Simulation summary

Ga2AlP3 [No. 186]; PBE+D3(BJ); computed VBM–CBM gap: 1.5 eV
matlockite-type SrFCl [P4/nmm], +2.4% biaxial strain in the (001) plane; r2SCAN; computed minimum vertical band gap: 6.645 eV
TiSn3S8 [No. 166]; GLLB-SC; computed minimum vertical band gap: 1.357 eV
HfGe3Si2N8 [Pm]; PBEsol; computed minimum vertical band gap: 2.263 eV
GeSi5N8 [Pm], -1.5% uniaxial strain along [010]; GFN1-xTB (tight binding); atomic volume: 11 Å3/atom
wurtzite CdSe [P63mc]; Stillinger-Weber (force field); K_0: 54 GPa; vs experiment: bulk modulus = 53.2 GPa (ultrasonics)
PdNi2 [No. 71], ferromagnetic (010) sheets with alternating magnetization; PBEsol (remark: doubtful); density of states N(E) averaged over approximately E_F ± 0.4 eV: 2.079 states/eV per atom
Ge2Sb2Te5 [No. 8], under uniaxial strain of -2.4% in the [001] direction; HSE06; computed VBM–CBM gap: 0.0 eV; vs experiment: unstrained Ge2Sb2Te5 (amorphous): optical gap = 0.7 eV (Tauc gap, r = 2, approximate, Tauc plot)
HfZrB2 [P4/mmm]; PET-MAD-S 1.6 (machine-learned potential); K_0: 158 GPa
Ge2SSe [No. 31], (010)-plane biaxial strain: -1.6%; PBE0@PBE; computed VBM–CBM gap: 1.6 eV; vs experiment: unstrained Ge2SSe (alloy, Pnma): band gap = 1.28 eV (optical absorption)
Hf3ZrO8 [Amm2], +1.5% biaxial strain in the (001) plane; PBE; E_strain: 8.229 meV per atom; ⟨σ_∥⟩ (tension positive): 7.979 GPa
ScGe2SbTe5 [No. 156], uniaxial [11-20] strain of +3.6%, laterally clamped; rev-vdW-DF2; ⟨d_NN⟩: 2.915 angstrom; smallest first-neighbour distance of tellurium: 2.883 angstrom; maximum first-shell Te–neighbour separation r_max: 3.289 angstrom